Calculated properties

At the GGA-PBEsol level, Ba2NiCu (R3m) (remark: without LO-TO splitting) shows a highest optical phonon frequency at Γ of 175 cm⁻¹.

At the rev-vdW-DF2 level, a (1 1 0)-oriented surface of Hf-Pd-Ag-Al compound HfPdAgAl (F-43m, #216) (film 13.6 angstroms in thickness) shows an E_surf of 1.61 J/m2.

At the GGA-PBEsol level, titanium incorporated on the molybdenum sublattice in molybdenum gallium carbide (Mo2Ga2C) (P63/mmc, #194) (1 of 16 replaced) (remark: doubtful) shows a substitution energy E_sub of -1.42 eV.

At the r²SCAN level, the Sc-Mn-Ni compound Sc2MnNi2 (C2/m, #12) shows an electronic density of states near the Fermi level (within about 0.4 eV) of 0.710 states/eV per atom and a highest spin moment of any atom of 3.804 μB.

According to WC, yttrium incorporated on the scandium sublattice in scandium titanium niobium germanide (Sc2TiNbGe2) (P-4m2, #115) (1 of 8 replaced) has an electronic density of states near the Fermi level (within about 0.4 eV) of 0.780 states/eV per atom.

At the r²SCAN level, a (100) film of SrMg2PtGa (about 9 Å thick) shows a vacuum work function of 3.39 eV.

At the PBEsol+D3(BJ) level, a (11-20)-oriented surface of Ba-Ga-Al compound BaGaAl (P-6m2, #187) (film 17.7 angstroms in thickness) shows an electronic density of states near the Fermi level (within about 0.2 eV) of 0.729 states/eV per atom.

At the WC level, SrCaGeO4 (Cmcm) (remark: doubtful: it includes the strain energy of another functional's geometry) shows a Ca2GeO4–Sr2GeO4 mixing energy (I4/mmm endmembers as reference) of 13.31 meV/atom.

According to rev-vdW-DF2, Cd substituting for Sn in Cu10Sn3 (P63/m) (1 in 6) (remark: doubtful) has an electronic density of states near the Fermi level (within about 0.4 eV) of 0.230 states/eV per atom.

At the r²SCAN level, the Mn-Al-Ga compound Mn6Al19Ga (Cm, #8) shows a lattice constant a of 12.98 Å, a b lattice parameter of 7.506 Å and a lattice constant c of 7.847 Å.

According to MACE-MPA-0 (machine-learned potential), barium strontium calcium oxide (Ba3Sr2CaO6) (C2, #5) has a G_Hill of 36.26 GPa, a Young's modulus (Voigt–Reuss–Hill average) of 92.31 GPa, a max. Γ phonon freq. (computed cell) of 391.4 cm⁻¹, a Sr5CaO6–Ba5CaO6 mixing energy (C2/m endmembers as reference) of 16.66 meV/atom, a ν_VRH of 0.273 and a vL (polycrystal) of 4.716 km/s.

According to r²SCAN, Ba5SSe4 (Immm, #71) (remark: doubtful) has an effective mass of electrons of 0.43 m0.

According to r²SCAN, a (1 1 0)-oriented surface of cesium potassium rhodium fluoride (Cs2KRhF6) (Fm-3m, #225) (film 6.4 angstroms in thickness) has an E_surf of 0.39 J/m2.

At the HSE level, a sheet of InCrS3 (Cmc21) (2 layers) shows a highest spin moment of any atom of 3.015 μB.

According to r²SCAN, Nb2PdSe3S3 (Cm, #8) has an electronic density of states near the Fermi level (within about 0.4 eV) of 0.165 states/eV per atom.

At the GGA-PBEsol level, iodine incorporated on the chlorine sublattice in TaCs2ClBr5 (I4mm, #107) (1 of 4 replaced) shows a substitution energy E_sub of 0.91 eV.

At the HSE06+D3(BJ) level, neutral sulfur on the selenium site (site 7 of 7) in Sn2Ti2SSe7 (P3m1, #156) (36-atom host supercell, chemical potentials taken from the elemental phases) (remark: doubtful: it includes the strain energy of another functional's geometry) shows an E_form of -0.19 eV.

At the GGA-PBEsol level, Co substituting for Ti in Ti2AlN (P63/mmc) (1 in 16) shows an electronic density of states near the Fermi level (within about 0.4 eV) of 0.471 states/eV per atom, a spin polarization near the Fermi level of -1.84 %, a cell spin magnetic moment of 1.537 μB and a highest spin moment of any atom of 1.089 μB.

When MoBaO4 (I41/a) is measured, the formation enthalpy is -1550 kJ/mol (scheelite, tetragonal, powder, 298.15 K, solution calorimetry). According to HSE, scheelite-type MoBaO4 has a formation enthalpy of -2.62 eV/atom.

According to HSE, neutral lanthanum on the gallium site in La-Ir-Ga compound La2Ir3Ga (R-3m, #166) (24-atom host supercell, chemical potentials taken from the elemental phases) (remark: doubtful: it includes the strain energy of another functional's geometry) has an E_form of 2.46 eV.

According to PET-OMAD-S (machine-learned potential), magnesium hafnium nitride (MgHf5N6) (C2/m, #12) has a cell volume per atom of 11.2 Å³/atom.

At the rSCAN level, Cd4AsSe2I (I-4, #82) shows a calculated electronic band gap of 0.89 eV.

At the r²SCAN level, a (11-20)-oriented surface of yttrium palladium arsenide (YPdAs) (P63mc, #186) (film 4.3 angstroms in thickness) shows a calculated electronic band gap of 0.99 eV.

At the r²SCAN level, a (11-20)-oriented surface of copper cobalt sulfide (CuCoS2) (R-3m, #166) (film 11.6 angstroms in thickness) shows an electron affinity of 5.25 eV.